Computed values

We ran LAK on Y₂Ga₂Se (space group R3̄m) and found that its density of states within about 0.2 eV of the Fermi level is 0.211 states/eV per atom.
When CaCo2Ga2 (space group I4/mmm) (on the lattice of CaCo2Si2) is calculated with HSE06, the density of states within about 0.2 eV of the Fermi level is 0.444 states/eV per atom.
We ran EAM (force field) on bcc Fe (+3% biaxial strain in the (110) plane) and found that its volume is 12 Å³/atom. When unstrained Fe (Im-3m) is measured, the volume is 11.64 Å³/atom (10 K, diffraction).
We ran r²SCAN on As₂O₂Se (space group I4/mmm) and found that its calculated band gap is 0.0 eV.
When B1 CdO (-1.6% biaxial strain in the (001) plane) is calculated with r²SCAN, the density is 8.216 g/cm³, the mean distance to the nearest neighbour is 2.324 Å, the shortest distance from O to its first shell of neighbours is 2.324 Å, the longest distance from O to its first shell of neighbours is 2.402 Å and the strain normal to the (001) plane is 1.667 %. When unstrained CdO (rock salt, Fm-3m) is measured, the density is 8.2386 g/cm³ (300 K, X-ray density).
We ran LDA on Fe₃NiSi₄ (space group R3) and found that its volume is 11 Å³/atom.
When Ca₂CrNbO₆ (space group C2/m) is calculated with MACE-MPA-0+D3(BJ) (machine-learned potential), the bulk modulus is 174 GPa.
We ran HSE06 on V₃Pd₂Pt (space group P4/mmm) (+0.8% uniaxial strain along [110]) and found that its calculated band gap is 0.0 eV.
When CoPt₂Ni₈ (space group C2/m) (+0.5% biaxial strain in the (010) plane) is calculated with PBEsol, the lattice constant a is 12.87 Å, the lattice constant b is 3.560 Å, the lattice constant c is 5.692 Å, the density is 12.18 g/cm³, the mean distance to the nearest neighbour is 2.447 Å and the shortest distance from Co to its first shell of neighbours is 2.449 Å.
When ReWZr2S8 (space group P3m1) is calculated with r²SCAN+D3(BJ), the volume is 20 Å³/atom.
We ran rVV10 on CdNi₅ (space group Cmmm) and found that its net moment is 0.4 μB/atom.
We ran MACE-MPA-0 (machine-learned potential) on Mn₃FeCo₂ (space group P4/mmm) and found that its elastic constant C44 is 138.3 GPa, its Poisson's ratio (Hill average) is 0.243, its longitudinal speed of sound in a polycrystal is 5.873 km/s, its transverse speed of sound in a polycrystal is 3.423 km/s and its elastic Debye temperature is 496.9 K.
When MgCoAgIn (space group P4̄2m) is calculated with r²SCAN, the density of states within about 0.4 eV of the Fermi level is 0.356 states/eV per atom, the spin polarisation near the Fermi level is -15.49 % and the largest spin moment on one atom is 1.776 μB.
When RbKC₂O₂ (space group Cmcm) (-3% uniaxial strain along [010]) is calculated with r²SCAN, the energy relative to the unstrained cell is 5.352 meV/atom and the uniaxial stress, positive in tension is -3.187 GPa.
When Cd4SnS2Se3 (space group R-3m) is calculated with WC, the density of states within about 0.2 eV of the Fermi level is 0.120 states/eV per atom.
We ran PBEsol on LiLa₂FeO₆ (space group R3̄) (-3% biaxial strain in the (11-20) plane, other dimensions held) (remark: not the ground state; doubtful) and found that its mean electron mass is 0.99 m_e.